Simulation summary

compound, symmetry, case, lab value, theory, remark, result
PdFe4Ti, F-43m, cell parameters taken from ZrFe4Pd, -, r²SCAN, doubtful, lowest zone-center optical phonon frequency (negative if imaginary) 111.9 cm^-1
Pd2SrP2, P4/mmm, -, Pd2SrP2 (I4/mmm): volume 17.48 Å³/atom (diffraction), HSE, -, volume per atom 17.8 Å3/atom